Within PBE, Ti₂Si₃C₅ (space group P3m1, No. 156) is found to have a lattice constant a of 3.181 Å and a c-axis lattice parameter of 13.19 Å.
Substitutional cadmium on the sodium site in cubic Laves phase Au₂Na (1-in-8 replacement) was studied in PBE, where its lattice constant a equals 7.925 Å, its average nearest-neighbor distance at the 16-coordinate dopant site equals 3.315 Å and its relative change in volume per atom equals -0.591 %.
Within rVV10, MoVSTe₃ (space group P3m1, No. 156) is found to have a lattice constant a of 3.515 Å and a c-axis lattice parameter of 13.61 Å.
Substitutional fluorine on the nitrogen site (site 2 of 2) in NbTaN (space group P31m, No. 157) (1-in-9 replacement) was studied in r2SCAN, where its lattice constant a equals 5.315 Å, its c-axis lattice parameter equals 5.000 Å, its average nearest-neighbor distance at the 6-coordinate dopant site equals 2.271 Å and its relative change in volume per atom equals 1.421 %.
Within PBE+D3(BJ), substitutional phosphorus on the selenium site in VScSe₂Te₂ (space group P6̄m2, No. 187) (1-in-8 replacement) is found to have a lattice constant a of 3.459 Å, a c-axis lattice parameter of 13.50 Å, an average nearest-neighbor distance at the 3-coordinate dopant site of 2.361 Å and a relative change in volume per atom of 0.770 %.
Nb₂Ba₄O₉ (space group P6₃/m, No. 176) was studied in PBEsol, where its lattice constant a equals 6.048 Å and its c-axis lattice parameter equals 16.49 Å.
cubic ZrBaO₃ (space group Pm3̄m, No. 221) was studied in PBE, where its lattice constant a equals 4.228 Å, its mass density equals 6.075 g/cm3, its avg. NN distance rNN equals 2.289 Å and its average bond length from Ba to its 12 closest atoms equals 2.990 Å. Measurements on it find a = 4.185 Å (cubic) and a density of 6.26 g/cm³ (pycnometry).
Sn₃GeSi₂ (space group Imm2, No. 44) was studied in PBE, where its lattice constant a equals 4.296 Å, its cell parameter along the b axis equals 4.329 Å, its c-axis lattice parameter equals 18.45 Å, its mass density equals 4.693 g/cm3, its avg. NN distance rNN equals 2.601 Å and its minimum interatomic distance excluding H atoms equals 2.517 Å.
Within PBEsol, substitutional oxygen on the nitrogen site (next to 6 Ti) in InTi₃N₄ (space group Pm3̄m, No. 221) (1-in-16 replacement) is found to have a lattice constant a of 4.343 Å, an average nearest-neighbor distance at the 6-coordinate dopant site of 2.338 Å and a relative change in volume per atom of 0.712 %.
TiVSi₂ (space group Cmmm, No. 65) was studied in r2SCAN, where its lattice constant a equals 3.466 Å, its cell parameter along the b axis equals 4.227 Å and its c-axis lattice parameter equals 7.425 Å.
Bi substituting for S (site 1 of 2) in Mg2SSe (space group P3m1) (1 in 8) was studied in r2SCAN, where its lattice constant a equals 4.130 Å, its c-axis lattice parameter equals 13.60 Å, its average nearest-neighbor distance at the 4-coordinate dopant site equals 2.787 Å and its relative change in volume per atom equals 3.210 %.
Within r2SCAN, HfTiN2 (space group P-3m1) is found to have a lattice constant a of 3.080 Å and a c-axis lattice parameter of 5.349 Å.
HfTiCrN₃ (space group Imm2, No. 44) was studied in PBE, where its lattice constant a equals 3.071 Å, its cell parameter along the b axis equals 4.362 Å, its c-axis lattice parameter equals 9.118 Å, its mass density equals 8.711 g/cm3, its avg. NN distance rNN equals 2.117 Å and its average bond length from Hf to its 6 closest atoms equals 2.191 Å.
Within PBE, substitutional antimony on the tin site (3-fold site) in Ge₂Si₃C₃Sn₂ (space group R3m, No. 160) (1-in-8 replacement) is found to have a lattice constant a of 3.641 Å, a c-axis lattice parameter of 45.11 Å, an average nearest-neighbor distance at the 3-coordinate dopant site of 2.227 Å and a relative change in volume per atom of 0.535 %.
Within PBEsol, substitutional phosphorus on the arsenic site (site 3 of 4) in Ga₅As₄Sb (space group Cm, No. 8) (1-in-12 replacement) is found to have a lattice constant a of 13.44 Å, a cell parameter along the b axis of 4.056 Å, a c-axis lattice parameter of 9.928 Å, an average nearest-neighbor distance at the 4-coordinate dopant site of 2.384 Å and a relative change in volume per atom of -0.817 %.
Al₃Sc₂Y₂N₇ (space group R3̄m, No. 166) was studied in PBE, where its lattice constant a equals 3.161 Å and its c-axis lattice parameter equals 53.85 Å.
Hf4AlN3 (space group P63/mmc) was studied in PBE, where its lattice constant a equals 3.204 Å and its c-axis lattice parameter equals 24.85 Å.
Substitutional tin on the antimony site in cuprostibite (Cu₂Sb) (x_Sn = 12.5%) was studied in r2SCAN, where its lattice constant a equals 3.992 Å, its c-axis lattice parameter equals 6.067 Å, its average nearest-neighbor distance at the 9-coordinate dopant site equals 2.755 Å and its relative change in volume per atom equals -0.316 %.
GaIn₃Se₄ (space group Cm, No. 8) was studied in PBE+D3(BJ), where its lattice constant a equals 16.62 Å, its cell parameter along the b axis equals 3.964 Å, its c-axis lattice parameter equals 6.884 Å, its mass density equals 5.396 g/cm3, its avg. NN distance rNN equals 2.586 Å and its β (conventional cell) equals 97.93 deg.
Substitutional carbon on the nitrogen site (site 5 of 8) in In₂ScYN₄ (space group Pm, No. 6) (x_C = 6.25%) was studied in PBEsol, where its lattice constant a equals 5.724 Å, its cell parameter along the b axis equals 3.327 Å, its c-axis lattice parameter equals 10.85 Å, its average nearest-neighbor distance at the 6-coordinate dopant site equals 2.336 Å and its relative change in volume per atom equals 0.707 %.
Within PBEsol, Ta₃Zr₂ (space group R3̄m, No. 166) is found to have a lattice constant a of 4.755 Å and a c-axis lattice parameter of 14.64 Å.
Within PBE+D3(BJ), substitutional phosphorus on the sulfur site (site 2 of 2) in SnSSe (space group P3m1, No. 156) (1-in-8 replacement) is found to have a lattice constant a of 3.778 Å, a c-axis lattice parameter of 11.35 Å, an average nearest-neighbor distance at the 3-coordinate dopant site of 2.618 Å and a relative change in volume per atom of -2.575 %.
Substitutional oxygen on the carbon site in NbHfCN (space group R3m, No. 160) (1-in-7 replacement) was studied in r2SCAN, where its lattice constant a equals 3.192 Å, its c-axis lattice parameter equals 15.68 Å, its average nearest-neighbor distance at the 6-coordinate dopant site equals 2.364 Å and its relative change in volume per atom equals 0.091 %.
Within PBE, a sheet of In2Te3 is found to have a lattice constant a of 4.275 Å, an avg. NN distance rNN of 2.957 Å, a z_max − z_min of the atomic positions of 7.080 Å and an average bond length from Te to its 3 closest atoms of 2.996 Å.
Substitutional cadmium on the yttrium site in YLaO₃ (space group P3m1, No. 156) (1-in-6 replacement) was studied in PBEsol, where its lattice constant a equals 3.794 Å, its c-axis lattice parameter equals 5.908 Å, its average nearest-neighbor distance at the 4-coordinate dopant site equals 2.259 Å and its relative change in volume per atom equals 0.483 %.
GeFe₂O₄ (space group Fd3̄m, No. 227) was studied in PBEsol, where its lattice constant a equals 8.342 Å, its mass density equals 5.682 g/cm3, its avg. NN distance rNN equals 1.875 Å and its average bond length from Ge to its 4 closest atoms equals 1.786 Å. Experiment gives it a = 8.411 Å (spinel, normal spinel) and a density of 5.55 g/cm³ (spinel).
SnZnSeTe (space group P3m1) was studied in rev-vdW-DF2, where its lattice constant a equals 4.153 Å and its c-axis lattice parameter equals 16.23 Å.
Substitutional nitrogen on the carbon site (site 3 of 5) in SiC (space group P3m1, No. 156) (1-in-20 replacement) was studied in PBE, where its lattice constant a equals 3.096 Å, its c-axis lattice parameter equals 12.65 Å, its average nearest-neighbor distance at the 4-coordinate dopant site equals 1.934 Å and its relative change in volume per atom equals -0.542 %.
Within LDA, Na₂SiO₃ (space group Cmc2₁, No. 36) is found to have a lattice constant a of 10.40 Å, a cell parameter along the b axis of 5.996 Å and a c-axis lattice parameter of 4.734 Å. Experimentally, it has a = 10.43, b = 6.02, c = 4.81 Å (diffraction, on the paper's own axes).
GeSi2C2Sn (space group P3m1) was studied in PBE, where its lattice constant a equals 3.524 Å and its c-axis lattice parameter equals 8.818 Å.
Within r²SCAN+D3(BJ), substitutional nitrogen on the sulfur site (next to 2 Sn and 1 Zr) in Sn₂ZrHfS₄Se₄ (space group C2/m, No. 12) (x_N = 8.33%) is found to have a lattice constant a of 12.10 Å, a cell parameter along the b axis of 7.358 Å, a c-axis lattice parameter of 8.683 Å, an average nearest-neighbor distance at the 3-coordinate dopant site of 2.092 Å and a relative change in volume per atom of -1.769 %.
Within r2SCAN, substitutional tin on the tantalum site in Ta₂O₅ (space group C2/m, No. 12) (x_Sn = 25%) is found to have a lattice constant a of 9.224 Å, a cell parameter along the b axis of 6.552 Å, a c-axis lattice parameter of 6.552 Å, an average nearest-neighbor distance at the 5-coordinate dopant site of 1.996 Å and a relative change in volume per atom of 13.65 %.